Computed values

When Al (Fm-3m) is measured, the volume is 16.60 Å³/atom (diffraction). With rSCAN, we obtain for Al (Fm-3m) a mean atomic volume of 15.9 Å^3/atom.
With HSE12s, we obtain for Nb2TiSrO8 (C2/m) a mean atomic volume of 15.7 Å^3/atom.
Calculations on Pb4Mg2S5Se (Pmm2) with r2SCAN+SOC yield a mean atomic volume of 24.2 Å^3/atom.
Calculations on AlGaInP3 (P3m1) with MACE-MPA-0 (machine-learned potential) yield a mean atomic volume of 22.7 Å^3/atom.